Simulation summary

SbNbCl$_8$ in P2, monoclinic was studied in PBE+D3(BJ), where its length of lattice vector a equals 6.211 Å, its unit-cell edge length b equals 7.420 Å, its c-axis lattice parameter equals 6.513 Å, its ρ equals 2.931 g/cm^3, its mean nearest-neighbor separation equals 2.369 Å and its mean interatomic distance between antimony and its 6 nearest neighbouring atoms equals 2.701 Å.

A sheet of Sn2ZnO3 was studied in PBE, where its ionisation energy equals 5.18 eV.

In experiments on LaMnSi (P4/nmm), the saturation moment per atom is 0.08 μB (PbFCl type). LaMnSi in P4/nmm, tetragonal was studied in PBEsol, where its magnetic moment per atom equals 0.60 μ_B/atom.

AgBiPCl in R3m, rhombohedral was studied in PET-MAD-S 1.6+D3(BJ) (machine-learned potential), where its K$_0$ equals 51 GPa.

A sheet of Hf2ZrS6 in R-3 (2 layers) was studied in HSE06@PBE, where its ionisation energy equals 6.88 eV.

When Ag (Fm-3m) is measured, the mean surface energy is 1.14 J/m² (crystal-vapor). Within PBEsol, the (0001) surface of hcp Ag in P63/mmc (7.1 Å film) is found to have a surface energy per unit area of 1.03 J m-2.

Hg substituting for Al (site 2 of 3) in AlBN2 in Cm (1 in 9) was studied in PBE+D3(BJ) (remark: doubtful: the moment doesn't fit the electron count, so bands are partly filled on this k-mesh), where its calculated max. energy gap near E$_F$ equals 2.686 eV and its calculated electronic gap between occupied and empty levels equals 0.000 eV.

A Br-on-Se substitution (BrSe) in ordered W$_{0.25}$Mo$_{0.75}$S$_{1.5}$Se$_{0.5}$ in Pmm2, orthorhombic (substituted fraction x = 1/4) was studied in PBE+D3(BJ), where its energy of substitution equals 1.00 eV.

Within r2SCAN+D3(BJ), a nanosheet of ordered In$_{0.75}$Ga$_{0.25}$Se$_{0.75}$S$_{0.25}$ in Pm, monoclinic (2L) is found to have a calculated E$_g$^dir of 1.619 eV.

Within AM05, the point defect Sb_S (next to 3 W) in WVS4 (tungsten vanadium sulfide) in P-6m2 (1 in 16) is found to have a mean density of states in a window of roughly ±0.4 eV centred on E$_F$ of 0.519 states/eV per atom, a spin polarization near the Fermi level of -4.61 %, a total magnetic moment per cell of 0.916 μ_B and a max. atomic spin moment m$_s$ of 0.252 μ_B.

Within r2SCAN, the LaSO (110) surface in Cmce, orthorhombic (film thickness 10.7 Å) is found to have a calculated E$_g$^dir of 2.289 eV.

the ordered Ge$_{0.25}$Si$_{0.75}$ (100) surface in Pmn2$_1$, orthorhombic (11.6 Å thick hydrogen-passivated film) was studied in PBEsol, where its calculated E$_g$^dir equals 0.846 eV.

Measurements on PbS0.5Se0.5 (alloy, Fm-3m) find a band gap of 0.33 eV (300 K). Within LDA, ordered PbS$_{0.5}$Se$_{0.5}$ in R$\bar{3}$m, rhombohedral is found to have a calculated band gap E$_g$ of 0.38 eV.

the Ni$_2$B (101) surface in I4/mcm, tetragonal (film thickness 4.9 Å) was studied in PBE, where its surface energy per unit area equals 2.22 J m-2.

Within PBEsol, a neutral vacant Ge site (VGe) in PbGeO$_3$ in R$\bar{3}$c, rhombohedral (40-atom supercell, elemental reference states) is found to have an E$_{form}$ of 5.84 eV.

CoNi$_3$Si$_8$ in R$\bar{3}$m, rhombohedral was studied in TPSS, where its mean density of states in a window of roughly ±0.4 eV centred on E$_F$ equals 0.225 states/eV per atom.